Calculated properties

formula; space group; functional; atomic volume [A^3/atom]; experimental value
AsSe; R-3m; optB88-vdW; 22.6; AsSe (P21/c): volume = 26.68 Å³/atom (diffraction)
ScZn2SbS6; R3; MACE-MPA-0 (machine-learned potential); 20.3; -